LiMoS2 (P-1): theory against experiment

Volume: lab: 15.02 Å³/atom (diffraction) | calculated: r2SCANh 15.3 Å³/atom; r2SCAN+rVV10 15.23 Å³/atom; r²SCAN 15.41 Å³/atom